First-principles data

PBEsol run on Sn₄S₂SeTe (Cm, No. 8) finished: volume = 26.1 Å3/atom
rVV10 run on SnAlTe₃ (P3̄1m, No. 162), -2% biaxial strain in the (0001) plane finished: volume = 32.3 Å3/atom
OFR2 run on Al₂NbTi₃C₂ (P3m1, No. 156) finished: volume = 13.9 Å3/atom
MACE-MPA-0 (machine-learned potential) run on ZnTa₂O₆ (zinc tantalate) (P4₂/mnm, No. 136) finished: volume = 11.9 Å3/atom; vs measured: ZnTa2O6 (Pbcn): volume = 11.32 Å³/atom (diffraction)
mBEEF run on MgRhSb (F-43m) finished: volume = 19.5 Å3/atom
PBEsol run on Al₂Pd (Fm3̄m, No. 225) finished: volume = 17.0 Å3/atom
rigid-ion Morse (force field) run on Li₂O (dilithium oxide) (Fm3̄m, No. 225) finished: volume = 8.2 Å3/atom; vs measured: volume = 8.26 Å³/atom (diffraction)
PBEsol run on In₄S₂Te₃Se (P1, No. 1), -2% biaxial strain in the (010) plane finished: volume = 30.4 Å3/atom
r²SCAN run on ZrZn₂O₄ (Imma, No. 74) finished: volume = 11.8 Å3/atom
HSE06 run on Bi₆La₃SbAs₂ (C2/m, No. 12) finished: volume = 28.8 Å3/atom
LDA run on Sn3GeSe4 (Pm), -2.25% uniaxial strain along [010] finished: volume = 24.6 Å3/atom
r²SCAN run on Mg₅STe₄ (I4̄m2, No. 119) finished: volume = 31.2 Å3/atom
PBEsol+D4 run on CsIBr2 (R-3m) finished: volume = 36.6 Å3/atom
optB88-vdW run on CsLuSeTe (R3m) finished: volume = 34.4 Å3/atom
PBEsol run on GaAlMgO₄ (Cmc2₁, No. 36) finished: volume = 9.0 Å3/atom
r²SCAN run on SnFe₆Ge (P4/mmm, No. 123) finished: volume = 13.2 Å3/atom